Computed values

Compound	Symmetry	Case	Theory	Calculated band gap [eV]	expt.
HfSnO4 (110)	I4_1md	slab thickness = 7.2 Å	HSE06@PBE	4.0	-
trigonal LiNbO3	-	-	PBE	3.5	band gap 4.0 eV (trigonal)
antifluorite K2PtCl6	-	-	HSE06@PBE	3.2	-
Ge2Sb2Se5	P-3m1	two-dimensional structure, 2L	HSE06@PBE	0.5	-
3C-SiC (110)	F-43m	d_slab = 9.3 Å, hydrogen termination	LDA	2.0	bulk SiC (F-43m): band gap 2.3 eV
HfTeHF	Pmmm	-	BLYP	0.0	-
ordered Sc0.8In0.2N (100)	C2/m	slab thickness = 18.4 Å	B3LYP+D3(BJ)	0.8	-
HfTiGe2Te8	Cm	two-dimensional structure, 1L	HSE06	1.2	-